Computed values

Experimentally, C28H16N2 (C2/c) at ambient pressure has a volume of 10.38 Å³/atom (190 K, diffraction). When monoclinic C$_{28}$H$_{16}$N$_{2}$ (C2/c, #15) (pressurized to 3 GPa) is calculated with vdW-DF3-opt2, the atomic volume is 8.5 Å3/atom.
When trigonal Br$_{2}$O$_{3}$S$_{2}$Sn (P3$_{1}$21, #152) is calculated with rev-vdW-DF2, the atomic volume is 21.8 Å3/atom.
We ran PET-OMat-S (machine-learned potential) on Ti2PSb (P63/mmc) (-2% uniaxial strain along [11-20]) and found that its atomic volume is 17.9 Å3/atom.
We ran DFT (LDA) on orthorhombic IrMoRhTa (Pmmm, #47) and found that its atomic volume is 14.6 Å3/atom.
When rhombohedral C$_{3}$Ge$_{5}$PbSi$_{7}$ (R3m, #160) is calculated with HSE12, the atomic volume is 17.9 Å3/atom.
We ran r2SCAN+SOC on orthorhombic BaSiZn$_{2}$ (Pmmn, #59) and found that its atomic volume is 22.3 Å3/atom.
When hexagonal CuLa$_{3}$S$_{7}$Zr (P6$_{3}$, #173) is calculated with DFT-HSE06, the atomic volume is 24.0 Å3/atom.
We ran MACE-MPA-0 (machine-learned potential) on trigonal Cr$_{2}$PdSe$_{6}$ (P$\bar{3}$1m, #162) (pressurized to 2 GPa) and found that its atomic volume is 20.4 Å3/atom.
We ran DFT-r2SCAN on tetragonal CSn$_{13}$ (I$\bar{4}$m2, #119) and found that its atomic volume is 32.2 Å3/atom.
When HgMn2Zn2STe4 (P1) is calculated with DFT-PBEsol, the atomic volume is 27.9 Å3/atom.
When orthorhombic FeGe$_{4}$La$_{2}$Pd (Amm2, #38) (spin-unpolarized) is calculated with DFT-r2SCAN, the atomic volume is 20.2 Å3/atom.
When Ti12FeCo3 (C2/m) is calculated with PET-OMat-S (machine-learned potential), the atomic volume is 14.9 Å3/atom.
When FeAuSb4 (P2/m) (+3% biaxial strain in the (001) plane) is calculated with WC, the atomic volume is 23.8 Å3/atom.
When tetragonal BiLu$_{2}$N (P4/nmm, #129) is calculated with SOGGA11, the atomic volume is 22.4 Å3/atom.
When tetragonal Cl$_{2}$CoO$_{2}$Sr$_{2}$ (I4/mmm, #139) is calculated with r2SCAN+rVV10, the atomic volume is 17.5 Å3/atom.
When rhombohedral Al$_{3}$Ga$_{4}$P$_{3}$Sb$_{4}$ (R3m, #160) (+1.6% equibiaxial strain in (0001)) is calculated with SevenNet-0 (machine-learned potential), the atomic volume is 26.3 Å3/atom.
When orthorhombic CS$_{2}$ (Pnma, #62) (pressurized to 1 GPa) is calculated with rVV10, the atomic volume is 22.9 Å3/atom.
In the lab, C3H12GaN (R3m) at ambient pressure shows a volume of 9.78 Å³/atom (150 K, diffraction). We ran rVV10 on rhombohedral C$_{3}$H$_{12}$GaN (R3m, #160) (pressurized to 6 GPa) and found that its atomic volume is 7.2 Å3/atom.
We ran PET-MAD-S 1.6 (machine-learned potential) on orthorhombic Au$_{6}$Bi$_{3}$SbSn$_{2}$ (Amm2, #38) (-1.6% uniaxial deformation along [001]) and found that its atomic volume is 24.2 Å3/atom.
We ran DFT-PBEsol on Co2Pt2NiAl5 (Amm2) (+1.2% uniaxial strain along [010]) and found that its atomic volume is 12.7 Å3/atom.
When Sr4CaO5 (I4/m) is calculated with B1WC, the atomic volume is 16.1 Å3/atom.
When Sn3P2Se6 (P-3) is calculated with DFT-PBEsol, the atomic volume is 26.5 Å3/atom.
We ran DFT-PBEsol on MgZn3STe3 (Amm2) (-2% uniaxial strain along [100]) and found that its atomic volume is 26.5 Å3/atom.
We ran DFT-r2SCAN on monoclinic O$_{4}$RaSr (C2/m, #12) (pressurized to 12 GPa) and found that its atomic volume is 14.5 Å3/atom.